Computed values

trigonal sodium lithium gold telluride NaLiAu2Te2 [P-3m1, No. 164]; PET-OMat-S (machine-learned potential); mean atomic volume 26.2 Å³/atom
rhombohedral indium gallium oxide In3GaO6 [R3, No. 146]; CHGNet 0.3.0 (machine-learned potential); mean atomic volume 12.4 Å³/atom
Ta3Al5 [Pmmm]; PET-OMAD-S (machine-learned potential); mean atomic volume 16.0 Å³/atom
B3AsSb2 [I-4m2]; r2SCAN; mean atomic volume 16.6 Å³/atom
rhombohedral NaNbO3 (sodium metaniobate) [R3m, No. 160], (0001)-plane biaxial strain: -0.75%; PBE; mean atomic volume 12.6 Å³/atom; vs observed: unstrained NaNbO3 (Pbcm): volume = 11.92 Å³/atom (diffraction)
orthorhombic Li2YTe2F [Cmmm, No. 65]; PET-MAD-S 1.6 (machine-learned potential); mean atomic volume 26.8 Å³/atom
rhombohedral InSbTe3 [R3m, No. 160], ε_[11-20] = +2%, uniaxial; PBE+D3(BJ); mean atomic volume 31.0 Å³/atom
CuAu-ordered Ga2SbAs; SevenNet-l3i5 (machine-learned potential); mean atomic volume 26.6 Å³/atom
monoclinic hafnium tin telluride HfSnTe4 [P2/m, No. 10]; rev-vdW-DF2; mean atomic volume 31.8 Å³/atom
monoclinic Ga2AlBN4 [Cm, No. 8]; PBEsol; mean atomic volume 9.7 Å³/atom
orthorhombic InBSbAs [Pmm2, No. 25]; PBEsol; mean atomic volume 23.0 Å³/atom
rhombohedral Ag3LiCl2Br2 [R-3m, No. 166], at a pressure of 1 GPa; GFN1-xTB (tight binding); mean atomic volume 21.0 Å³/atom
trigonal Si5Ge7 [P3, No. 143]; PBE; mean atomic volume 22.2 Å³/atom
Pt2Ni2GeSi3 [Pm]; PBE; mean atomic volume 14.1 Å³/atom
tetragonal cesium lead tin iodide Cs2PbSnI6 [P4/m, No. 83], at a pressure of 6 GPa; SevenNet-l3i5 (machine-learned potential); mean atomic volume 39.4 Å³/atom
hexagonal cadmium indium aluminum oxide Cd2InAlO5 [P63/mmc, No. 194]; r2SCAN+D4; mean atomic volume 13.0 Å³/atom
hexagonal zirconium molybdenum nitride ZrMoN2 [P-6m2, No. 187], (0001)-plane biaxial strain: +1.5%; MACE-MPA-0 (machine-learned potential); mean atomic volume 11.4 Å³/atom
rhombohedral lead hafnium tin oxide Pb2HfSnO6 [R3m, No. 160]; PW91; mean atomic volume 14.6 Å³/atom
tetragonal sodium vanadium nitride Na3V6N11 [P4bm, No. 100], ε_[100] = -1%, uniaxial; r2SCAN+D3(BJ); mean atomic volume 13.5 Å³/atom
Ni2In3 [P-3m1], at 4 GPa; PBEsol; mean atomic volume 16.8 Å³/atom; vs observed: Ni2In3 (P-3m1) at ambient pressure: volume = 17.65 Å³/atom (diffraction)
tetragonal yttrium iron silicide YFe2Si2 [I4/mmm, No. 139]; PET-MAD-S 1.6 (machine-learned potential); mean atomic volume 14.7 Å³/atom
FeTaO4 [F222], -0.8% uniaxial strain along [100]; PET-OMat-S (machine-learned potential); mean atomic volume 12.8 Å³/atom
tetragonal cesium manganese phosphide CsMn2P2 [I4/mmm, No. 139]; PBEsol; mean atomic volume 20.4 Å³/atom; vs observed: volume = 23.87 Å³/atom (diffraction)
Sn3Si3C4Ge2 [P3m1], at 5 GPa; PBE; mean atomic volume 15.9 Å³/atom